First-principles data

r2SCAN+SOC run on B2 GaRh in Pm3̄m finished: cell volume per atom = 13.5 Å^3/atom; vs experiment: volume 13.55 Å³/atom (diffraction)